When rock-salt silicon carbide (space group Fm-3m) is calculated with r2SCAN, the average volume per atom is 8.2 Å³ per atom. Measurements on SiC (R3m) find a volume of 10.34 Å³/atom (diffraction).
When KLiTe (space group P4/nmm) (+1% uniaxial strain along [001]) is calculated with PBEsol, the energy relative to the unstrained structure is 0.131 meV per atom and the uniaxial normal stress (compression negative) is 0.231 GPa.
We ran r2SCAN+D3(BJ) on Sn2CuIn (space group P-6m2) and found that its N(E) within ~0.2 eV of E_F is 0.394 states/eV per atom.
We ran PBE+D3 on In2PSb (space group P-4m2) and found that its C44 is 30.29 GPa, its Hill-averaged Poisson ratio is 0.291, its Vickers hardness predicted by an empirical model is 3.577 GPa, its longitudinal acoustic velocity (polycrystalline average) is 3.952 km s⁻¹, its aggregate shear-wave velocity V_S is 2.145 km s⁻¹ and its Debye temperature (elastic) is 227.2 K.
When gallium antimonide (-2% biaxial strain in the (001) plane) is calculated with PBEsol, the bulk modulus K is 58 GPa. Measurements on unstrained GaSb (F-43m) find a bulk modulus of 57 GPa.
We ran revPBE on Ag2Sn (space group R-3m) and found that its average volume per atom is 21.6 Å³ per atom.
When GaAlN2 (space group P4/mmm) (-1.5% uniaxial strain along [110]) is calculated with PBEsol, the longitudinal acoustic velocity (polycrystalline average) is 9.272 km s⁻¹, the aggregate shear-wave velocity V_S is 5.648 km s⁻¹ and the Debye temperature (elastic) is 898.5 K.
We ran PBE on rock-salt RbBr (space group Fm-3m) and found that its average volume per atom is 43.2 Å³ per atom. Experimentally, RbBr (Fm-3m) has a volume of 40.65 Å³/atom (diffraction).